Computed values

Crystal  Symmetry  Case  Method  Remark  Result  experiment
L21 GaFe₂Mn  -  -  DFT-PBEsol  not the ground state; without LO-TO splitting  top zone-centre optical mode 288 cm-1  -
AlZnIrTi  #216  -  PET-OMat-S (machine-learned potential)  -  formation energy -0.7 eV atom⁻¹  -
ZnMoO4  I41/a  -  DFT-PBEsol  without LO-TO splitting  top zone-centre optical mode 849 cm-1  ZnMoO4 (P2/c): highest zone-centre phonon 878 cm⁻¹ (powder, FT-Raman)
cubic TiS2  Fd-3m  +6.75% shear strain between [110] and [001]  BEEF-vdW  -  lowest zone-centre optic mode frequency (negative when imaginary) -101.2 cm-1  -
Pd4CuIn  P3m1  -  SevenNet-0 (machine-learned potential)  -  formation energy 0.0 eV atom⁻¹  -
Zn₃HgSe₂Te₂  #160  +2% uniaxial strain along [1-100]  Stillinger-Weber (force field)  -  lowest zone-centre optic mode frequency (negative when imaginary) 37.17 cm-1  -
SiSTe  #14  -  rVV10  -  reciprocal of the direction-averaged inverse hole effective mass 1.258 m_e  -
Ru₂V  #71  -0.8% biaxial strain in the (100) plane  DFT-PBEsol  -  average DOS within approximately ±0.2 eV of the Fermi level 1.377 states/eV per atom; average vF 3.332 10⁵ m/s; E(ε) − E(0) 2.760 meV/atom; mean in-plane stress σ∥ (positive = tensile) -3.921 GPa  -